Simulation summary

At the DFT (PBEsol) level, CaCu6Ge2 (space group P4/mmm) shows an enthalpy of formation of -0.19 eV per atom.

According to r2SCAN+rVV10, hexagonal Mg2Ni (space group P6222) (shear strain of +1.5% between the [11-20] and [1-100] directions) has an electronic DOS in a window of about ±0.4 eV centered on the Fermi energy of 0.477 states/eV per atom.

According to HSE06 hybrid DFT, ordered Hf0.5Zr0.5Pt6In (space group I4/mmm) has a volume of 16.1 A^3/atom.

As measured, C8H6N2O2S4 (P-1) at ambient pressure has a volume of 12.81 Å³/atom (298 K, diffraction). At the HSE06+D3 level, C8H6N2O2S4 (space group P-1) (under 1.5 GPa) shows a volume of 11.5 A^3/atom.

According to DFT-LDA, Fe2Rh3Ge (space group P-3m1) has an electronic DOS in a window of about ±0.4 eV centered on the Fermi energy of 1.042 states/eV per atom, a spin polarization P close to the Fermi level of -53.27 % and a largest local spin magnetic moment μ_spin of 2.876 μB.

At the MACE-MPA-0 (machine-learned potential) level, Co4PdCu (space group Cm) shows a Voigt–Reuss–Hill shear modulus of 84.92 GPa, a Hill Young's modulus EH of 220.4 GPa, a VRH Poisson's ratio of 0.298, a polycrystalline longitudinal elastic wave velocity vl of 5.604 km/s, a polycrystalline shear wave velocity of 3.007 km/s and a Debye temperature from elastic constants of 437.2 K.

At the r2SCAN meta-GGA level, Ti5VAlC3 (space group R3m) (-1% uniaxial strain along [0001]) shows an electronic DOS in a window of about ±0.2 eV centered on the Fermi energy of 0.537 states/eV per atom, a spin polarization P close to the Fermi level of 48.37 % and a largest local spin magnetic moment μ_spin of 1.335 μB.

At the r2SCAN meta-GGA level, Ge6SiC (space group P3m1) (biaxially strained by -2.4% in the (0001) plane) shows a volume of 19.0 A^3/atom.

At the r2SCAN meta-GGA level, PtAg2Au2 (space group Cm) shows an electronic DOS in a window of about ±0.2 eV centered on the Fermi energy of 0.288 states/eV per atom.

According to DFT-LDA, Fe2In3 (space group P-3m1) (remark: without LO-TO splitting) has an ω_max(Γ) of 250 cm-1.

According to r2SCAN meta-GGA, MgRh4Al3 (space group Cmmm) has a volume of 13.5 A^3/atom.

According to r2SCAN meta-GGA, ordered CsCaP0.5As0.5 (space group P4mm) has a volume of 36.2 A^3/atom.

At the r2SCAN+D3(BJ) level, KInBiH (space group P3m1) shows a volume of 28.3 A^3/atom.

At the rev-vdW-DF2 level, AsTe (space group Cmcm) shows a volume of 26.6 A^3/atom.

At the DFT (PBEsol) level, a 2D slab of AlSe (aluminum monoselenide) (ε_biax = -2% in plane) shows a calculated electronic band gap of 1.97 eV.

According to rVV10, VPt3Se4Te4 (space group P3m1) (collinear AFM, moments changing sign from one (0001) plane to the next) has a volume of 24.2 A^3/atom.